DFT results

1. tetragonal Ta2O5 (I4/mmm): GGA-PBE (remark: doubtful: it includes the strain energy of another functional's geometry) ΔEf -2.69 eV per atom; vs experiment: Ta2O5 (phase not stated): formation enthalpy = -488.8 kcal/mol (298 K, combustion calorimetry)
2. Y2CrCoO6 (P-6m2): GGA-PBE (remark: doubtful: it includes the strain energy of another functional's geometry) ΔEf -2.42 eV per atom
3. Hf2ZrTiO8 (Pmm2): GGA-PBEsol ΔEf -3.36 eV per atom
4. orthorhombic Ni4PtSi10 (Immm): GGA-PBEsol (remark: doubtful: it includes the strain energy of another functional's geometry) ΔEf -0.44 eV per atom
5. tetragonal NbTiCN (P4/mmm): GGA-PBEsol ΔEf -1.24 eV per atom
6. trigonal Al3In3N5P (P3m1): PET-OMAD-S (machine-learned potential) ΔEf -0.54 eV per atom
7. delta-NbN: revPBE ΔEf -1.03 eV per atom; vs experiment: NbN (phase not stated): formation enthalpy = -56.2 kcal/mol (298 K)
8. CuPt-ordered Ga2AsSb: GGA-PBE ΔEf -0.22 eV per atom
9. orthorhombic Ge2ZrTiO6 (Pmm2): SevenNet-0 (machine-learned potential) ΔEf -2.23 eV per atom
10. tetragonal Pd4GdB4 (P4_2/nmc): PBE+U ΔEf -0.28 eV per atom
11. cubic MgNaF3: SevenNet-l3i5 (machine-learned potential) ΔEf -3.24 eV per atom; vs experiment: MgNaF3 (Pnma): formation enthalpy = -1702 kJ/mol (powder, 298 K, precipitation calorimetry)
12. trigonal VWS3Se (P3m1): rVV10 ΔEf -0.84 eV per atom
13. tetragonal ZnSnO2 (P-4m2): PBE+D3(BJ) (remark: doubtful: it includes the strain energy of another functional's geometry) ΔEf -1.14 eV per atom
14. Ag2ZnSiS4 (I-42m): GGA-PBE ΔEf -0.47 eV per atom
15. SnWSe4 (P-6m2): PBE+rVV10L (remark: doubtful: it includes the strain energy of another functional's geometry) ΔEf -0.21 eV per atom
16. hexagonal GeC (P6_3/mmc): rev-vdW-DF2 ΔEf 1.32 eV per atom